DFT results

tetragonal ordered Ba₀.₅Ca₀.₅ZrO₃ [P4/mmm], constrained to the BaSrZr₂O₆ lattice by DFT-r2SCAN → shear modulus (Hill average) 84.21 GPa, Young's modulus (Hill average) 214.1 GPa, elastic constant C11 314.2 GPa, elastic constant C12 81.47 GPa, elastic constant C13 74.41 GPa
tetragonal SrFeCO₂ [P4/mmm], -0.75% uniaxial strain parallel to [001] by DFT-PBE → density of states within about 0.2 eV of the Fermi level 0.327 states/eV per atom, spin polarisation near the Fermi level 2.94 %, largest spin moment on one atom 1.984 μB, energy relative to the unstrained cell 0.702 meV/atom, uniaxial stress, positive in tension -2.453 GPa
fluorite-type HgF₂, under an applied pressure of 2.5 GPa by GLLB-SC → hole mass (harmonic mean over directions) 2.569 m_e
orthorhombic Pb₂HfSnO₆ [Pmm2] by DFT-PBE → calculated band gap 2.75 eV
hexagonal BAs [P6₃/mmc] by rev-vdW-DF2 → lowest optical phonon at the zone centre (negative if imaginary) 31.44 cm⁻¹
brookite TiO₂, (010) plane strained biaxially by -1.6% by DFT-PBEsol → lattice constant a 5.044 Å, lattice constant b 9.340 Å, lattice constant c 5.356 Å, density 4.205 g/cm³, mean distance to the nearest neighbour 1.873 Å, shortest distance from O to its first shell of neighbours 1.855 Å; vs measured: TiO2 (oP24, Pbca): a = 9.19 Å (on the paper's own axes); unstrained TiO2 (brookite, Pbca): density 4.123 g/cm³ (298 K, X-ray cell volume)
tetragonal Mn₅Pd₅B₂ [I-4] by DFT-PBE → largest spin moment on one atom 3.440 μB
IrNiGe [P63/mmc] by MACE-MPA-0 (machine-learned potential) → formation energy -0.16 eV per atom
spinel Zn₂SiO₄ by DFT-r2SCAN → calculated band gap 3.34 eV; vs measured: Zn2SiO4 (willemite, R-3): band gap 5.4 eV
tetragonal ordered AlP₀.₅Sb₀.₅ [P-4m2] by PBE+D3 → calculated band gap 0.64 eV
orthorhombic NaZnF₃ [Pnma] by DFT-PBEsol → formation energy -2.50 eV per atom; vs measured: formation enthalpy -1344 kJ/mol (powder, 298 K, solution calorimetry in nitric acid)
orthorhombic Co₂FeAl [Cmcm] by PBE+D2 → magnetic moment 1.24 μB per atom; vs measured: Co2FeAl (Fm-3m): saturation moment per atom 1.38 μB
SrZrO3 [Imma] by HSE03 → calculated smallest direct gap 5.056 eV
ReWS₂Se₂, ultrathin sheet by DFT-r2SCAN (remark: doubtful) → work function 4.70 eV
HfNbTi2Si4 [Pmmm] by PET-MAD-S 1.6 (machine-learned potential) → formation energy -0.44 eV per atom
trigonal TaMoN₂ [P3m1] by DFT-PBE → density of states within about 0.2 eV of the Fermi level 0.594 states/eV per atom
cubic Ac₂ZnSn [Fm-3m], under biaxial strain of +1% in the (001) plane, other dimensions fixed by rSCAN → density of states within about 0.2 eV of the Fermi level 0.816 states/eV per atom, mean Fermi velocity 3.954 10⁵ m/s
rhombohedral In₄NPAs₂ [R3m], -1.5% uniaxial strain parallel to [0001] by DFT (LDA) → density of states within about 0.2 eV of the Fermi level 0.091 states/eV per atom, energy relative to the unstrained cell 1.816 meV/atom, uniaxial stress, positive in tension -1.644 GPa
rhombohedral ordered Hg₀.₅Zn₀.₅Te [R3m] by DFT (LDA) → volume 30.3 Å³ per atom
monoclinic Pt₃PdSi₄ [Pm], +2% uniaxial strain parallel to [100] by DFT-PBE → lattice constant a 5.760 Å, lattice constant b 3.563 Å, lattice constant c 6.008 Å, density 10.83 g/cm³, mean distance to the nearest neighbour 2.449 Å, shortest distance from Si to its first shell of neighbours 2.439 Å
rhombohedral SrAl₂SnO₆ [R3] by PBE0@PBE → calculated smallest direct gap 4.485 eV
cubic KLaHfPbO₆ [F-43m] by WC (remark: doubtful: it includes the strain energy of another functional's geometry) → formation energy -2.49 eV per atom
GeSiSb2O [Cc], -2% uniaxial strain along [001] by DFT-PBEsol → energy relative to the unstrained cell 1.066 meV/atom, uniaxial stress, positive in tension -0.771 GPa
cubic Ga₄C [P-43m] by MACE-MPA-0 (machine-learned potential) → formation energy 0.43 eV per atom
monoclinic Ag₂ZnSiSe₄ [C2], C2 ordered phase by DFT-PBE → formation energy -0.31 eV per atom
WTiRu2O8 [P2/m] by DFT-r2SCAN → volume 10.8 Å³ per atom
Sn2SSe3 [Pm], +0.8% uniaxial strain along [001] by PBE+D3(BJ) → energy relative to the unstrained cell 0.431 meV/atom, uniaxial stress, positive in tension 0.754 GPa
cubic AgInCr₄Se₈ [F-43m] by DFT-PBEsol → magnetic moment 0.85 μB per atom
cubic Cs₃As [Fm-3m], under an applied pressure of 2 GPa by DFT-PBEsol → lattice constant a 8.380 Å, density 5.347 g/cm³, mean distance to the nearest neighbour 3.628 Å, mean distance from the As site to its 8 nearest neighbours 3.628 Å
monoclinic CdGeFe₂O₅ [P2₁/m] by PBE+U → lattice constant a 4.943 Å, lattice constant b 6.772 Å, lattice constant c 6.862 Å, β of the conventional cell 90.00 °
trigonal YHfZr₃AlN₂ [P3m1], under an applied pressure of 15 GPa by MACE-MPA-0 (machine-learned potential) → volume 16.1 Å³ per atom
CdZn3Se3Te [Pmm2], +3.6% shear strain between [010] and [100] by Stillinger-Weber (force field) → energy relative to the unstrained cell 2.439 meV/atom, shear stress 0.855 GPa